## hexagonal AuNi4La [P-6m2]
optB88-vdW results
remark: doubtful: it includes the strain energy of another functional's geometry
ΔE_f: -0.3 eV per atom

## Na3TaNb2O9 [Cm]
GGA-PBEsol results
ΔE_f: -2.6 eV per atom

## monoclinic MoTa3Si4 [Pm]
PET-OMat-S (machine-learned potential) results
ΔE_f: -0.4 eV per atom

## In4P3As [R-3m]
GGA-PBEsol results
ΔE_f: 0.0 eV per atom

## Hf2Zr2C3N [R-3m]
GGA-PBEsol results
ΔE_f: -1.3 eV per atom

## rhombohedral Al2Rb2SO3 [R-3m]
r²SCAN results
remark: doubtful: it includes the strain energy of another functional's geometry
ΔE_f: -2.5 eV per atom

## tetragonal Cu3Pt2Co3 [P4mm]
GGA-PBEsol results
ΔE_f: 0.0 eV per atom

## tetragonal ZrAl2CaO6 [P4/mmm]
MACE-MPA-0+D3(BJ) (machine-learned potential) results
ΔE_f: -3.1 eV per atom

## WC-type niobium(III) nitride
GGA-PBE results
remark: doubtful: it includes the strain energy of another functional's geometry
ΔE_f: -1.2 eV per atom
measured: NbN (phase not stated): formation enthalpy = -1.232 eV/atom (298 K)

## orthorhombic NiPdPtFe [Pmmm]
RPBE results
remark: doubtful: it includes the strain energy of another functional's geometry
ΔE_f: -0.1 eV per atom

## SnSi2C3 [P3m1]
optB88-vdW results
remark: doubtful: it includes the strain energy of another functional's geometry
ΔE_f: 0.2 eV per atom

## NbP [P63/mmc], started as NiAs type
GGA-PBEsol results
ΔE_f: -1.1 eV per atom

## tetragonal TiZr3Ba4O12 [P4/mmm]
revTPSS results
remark: doubtful: it includes the strain energy of another functional's geometry
ΔE_f: -3.3 eV per atom

## tetragonal Sc2O2Se [I4/mmm]
GGA-PBE results
ΔE_f: -2.9 eV per atom

## orthorhombic NbTi3Si4 [Pmmm]
GGA-PBEsol results
ΔE_f: -0.6 eV per atom

## VN [P4/nmm]
rSCAN results
ΔE_f: -1.2 eV per atom
measured: VN (face centred cubic, Fm-3m): formation enthalpy = -218 kJ/mol

## Mo2SSe3 [P-6m2]
DFT-LDA results
remark: doubtful: it includes the strain energy of another functional's geometry
ΔE_f: -0.8 eV per atom

## rhombohedral CuK4As2 [R-3m]
LAK results
remark: doubtful: it includes the strain energy of another functional's geometry
ΔE_f: -0.4 eV per atom

## rhombohedral ZnCdSe2 [R-3m]
PBEsol+D3(BJ) results
remark: doubtful: it includes the strain energy of another functional's geometry
ΔE_f: -0.4 eV per atom

## monoclinic VTiHf2O8 [Cm]
r²SCAN results
ΔE_f: -3.4 eV per atom

## LaPdInO4 [I4mm]
MACE-MPA-0 (machine-learned potential) results
ΔE_f: -1.9 eV per atom

## rhombohedral Li2Sb2O3Te3 [R3]
GGA-PBE results
remark: doubtful: it includes the strain energy of another functional's geometry
ΔE_f: -0.8 eV per atom

## trigonal CuInSe2 (copper indium selenide) [P3m1]
r²SCAN results
ΔE_f: -0.5 eV per atom
measured: CuInSe2 (I-42d): formation enthalpy = -0.52 eV/atom

## Hf2As2S [P-3m1]
r²SCAN results
ΔE_f: -0.9 eV per atom

## trigonal V3Ni2Ba5O14 [P-3m1]
PBE+U results
ΔE_f: -2.7 eV per atom

## zincblende magnesium telluride
MACE-MPA-0 (machine-learned potential) results
ΔE_f: -0.9 eV per atom
measured: MgTe (P63mc): formation enthalpy = -208 kJ/mol, or -1.08 eV/atom (powder, tabulated experimental enthalpy)

## tetragonal WTi [P4/mmm]
PET-OMat-S (machine-learned potential) results
ΔE_f: 0.1 eV per atom

## GaSb [P4/nmm]
MACE-MPA-0 (machine-learned potential) results
remark: doubtful: it includes the strain energy of another functional's geometry
ΔE_f: 0.1 eV per atom
measured: GaSb (F-43m): formation enthalpy = -41.8 kJ/mol (298 K)

## orthorhombic Ti3ZrO8 [C222]
SevenNet-l3i5+D3(BJ) (machine-learned potential) results
ΔE_f: -3.1 eV per atom

## monoclinic Sn3GePb3 [Cm]
r²SCAN results
ΔE_f: 0.1 eV per atom

## trigonal Re2Nb2S3Se5 [P3m1]
PBE+D3(BJ) results
ΔE_f: -0.6 eV per atom

## LaTiSbO6 [P312]
SevenNet-l3i5 (machine-learned potential) results
ΔE_f: -2.6 eV per atom